Calculated properties

As measured, Cs3Cu2I5 (Pnma) has a = 10.174, b = 11.653, c = 14.362 Å (diffraction, on the paper's own axes). optB86b-vdW predicts that orthorhombic Cs3Cu2I5 in Pnma, no. 62 has a lattice constant a of 10.096 Å, a lattice constant b of 11.565 Å and a lattice constant c of 14.144 Å. r2SCAN+D3 predicts that pseudo-hollandite TlCr5Se8 (remark: D3 may have made this false) has a net moment of 1.07 μB per atom. In the lab, LaTi2Al20 (Fd-3m) shows a volume of 17.52 Å³/atom (298 K, diffraction). r2SCAN gives LaTi2Al20 in Fd-3m a volume of 17.1 Å³ per atom. As measured, Bi2ZnB2O7 (phase not stated) has a band gap of 3.03 eV. r2SCAN0 gives orthorhombic Bi2ZnB2O7 in Pba2, no. 32 (r²SCAN-relaxed geometry) a computed band gap of 4.69 eV. As measured, LuNiC2 (monoclinic CDW superstructure, Cm) has a Debye temperature of 500 K (single crystal, calorimetric, low temperature specific heat). rev-vdW-DF2 predicts that orthorhombic LuNiC2 in Amm2, no. 38 has a longitudinal speed of sound of 5.76 km/s, a transverse speed of sound of 3.33 km/s and a Debye temperature of 485 K. In the lab, RuAl (Pm-3m) shows a = 2.992 Å (diffraction). PBE0 gives B2 RuAl in Pm-3m a lattice constant a of 2.972 Å. Experiment gives GeS (Pnma) a formation enthalpy of -69 kJ/mol (298 K). PBE predicts that orthorhombic GeS in Pnma has an energy of formation of -0.27 eV per atom. HSEsol gives monoclinic TaCl3 in C2/m, no. 12 a lattice constant a of 6.146 Å, a lattice constant b of 9.742 Å, a lattice constant c of 6.812 Å and a cell angle β of 104.54 degrees. In experiments on AgCl (Fm-3m), the C44 is 6.25 GPa (single crystal, 293 K, ultrasonic). r2SCANh predicts that B1 AgCl has an elastic constant C33 of 69.3 GPa, an elastic constant C44 of 6.2 GPa and an elastic constant C66 of 6.2 GPa. In experiments on TiRu (Pm-3m), the volume is 14.47 Å³/atom (diffraction). PBEsol predicts that B2 TiRu in Pm-3m has a volume of 14.1 Å³ per atom. In the lab, MnV2O4 (Fd-3m) shows a saturation moment per atom of 0.293 μB (spinel). HSEsol gives spinel MnV2O4 a net moment of 0.43 μB per atom. As measured, MgSiO3 (R-3) has a formation enthalpy of -1486.6 kJ/mol (ilmenite, 298 K). r2SCANh gives MgSiO3 ilmenite an energy of formation of -2.99 eV per atom. BLYP predicts that rhombohedral Nb3Br8 in R-3m, no. 166 (remark: it relaxed far from the starting structure; the highest polar mode's) has a TO phonon at Γ of 277 cm⁻¹. Experimentally, FeTiO3 (R-3) has a formation enthalpy of -288.5 kcal/mol, or -2.502 eV/atom (ilmenite). BLYP gives ilmenite FeTiO3 in R-3, no. 148 an energy of formation of -2.34 eV per atom. When CuS (P63/mmc) is measured, the volume is 17.01 Å³/atom (diffraction). r2SCAN predicts that covellite CuS in P63/mmc, no. 194 has a volume of 16.8 Å³ per atom. PBE+D3 predicts that Td-WTe2 (remark: the same as without the splitting, since it is a metal in PBE+D3) has a highest phonon at Γ with LO-TO splitting of 234 cm⁻¹. r2SCAN predicts that spinel LiTi2O4 in Fd-3m, no. 227 has a net moment of 0.08 μB per atom. Experimentally, MnSn2 (I4/mcm) has a formation enthalpy of -27.4 kJ/mol (tetragonal, 298 K). PET-OMATPES (a learned potential that was trained on r2SCAN), at its own relaxed structure and not DFT's gives tetragonal MnSn2 in I4/mcm, no. 140 an energy of formation of -0.01 eV per atom. As measured, Cr23C6 (Fm-3m) has a formation enthalpy of -87.2 kcal/mol, or -0.13 eV/atom (298 K). revPBE+D3 gives cubic Cr23C6 in Fm-3m, no. 225 an energy of formation of -0.11 eV per atom. Experimentally, Ga2O3 (C2/m) has a bulk modulus of 202 GPa (β). vdW-DF3-opt2 gives beta-Ga2O3 in C2/m, no. 12 a bulk modulus of 163 GPa. In experiments on GeP (C2/m), the band gap is 0.9 eV. HISS gives monoclinic GeP in C2/m, no. 12 (based on the r²SCAN-rVV10 crystal structure) a computed band gap of 1.35 eV. As measured, Rb4Ge(P2S6)2 (C2/c) has a volume of 27.35 Å³/atom (293 K, diffraction). optB86b-vdW predicts that monoclinic Rb4Ge(P2S6)2 in C2/c, no. 15 has a volume of 26.7 Å³ per atom. Measurements on Cd3P2 (P42/nmc) find a formation enthalpy of -27.4 kcal/mol, or -0.238 eV/atom (298 K). HSE06 predicts that alpha-Cd3P2 in P42/nmc has an energy of formation of -0.13 eV per atom. When ScIr (Pm-3m) is measured, the volume is 16.48 Å³/atom (diffraction). revPBE+D3 gives B2 ScIr in Pm-3m, no. 221 a volume of 16.0 Å³ per atom. r2SCAN+rVV10 gives zircon-type ScPO4 in I41/amd, no. 141 (remark: without LO-TO splitting) a top optical phonon of 1086 cm⁻¹. Experiment gives InTaO4 (P2/c) a = 4.829, b = 5.779, c = 5.159 Å (powder XRD, on the paper's own axes). PBE0 predicts that wolframite InTaO4 in P2/c has a lattice constant a of 4.835 Å, a lattice constant b of 5.797 Å, a lattice constant c of 5.163 Å and a cell angle β of 91.34 degrees. In the lab, PbSO4 (Pnma) shows a formation enthalpy of -219.9 kcal/mol (BaSO4 type, 298 K). PBE0 predicts that anglesite (PbSO4) has an energy of formation of -1.49 eV per atom. In the lab, YAg (Pm-3m) shows a formation enthalpy of -53.6 kJ/mol. RPBE predicts that YAg in Pm-3m has an energy of formation of -0.34 eV per atom. In experiments on Pd2MnSn (Fm-3m), the saturation moment per atom is 1.06 μB (L21, spontaneous magnetisation at 4.2 or 5 K). rVV10 predicts that full-Heusler Pd2MnSn has a net moment of 1.03 μB per atom. When Hf2Au (I4/mmm) is measured, the volume is 20.19 Å³/atom (diffraction). HSE06+D3 gives tetragonal Hf2Au in I4/mmm, no. 139 a volume of 19.6 Å³ per atom. Experiment gives Zn (P63/mmc) a volume of 15.21 Å³/atom (diffraction). r2SCANh predicts that hexagonal close-packed Zn has a volume of 14.6 Å³ per atom. Experiment gives FeGe (P213) a = 4.7 Å (cubic B20). r2SCAN predicts that cubic FeGe has a lattice constant a of 4.723 Å.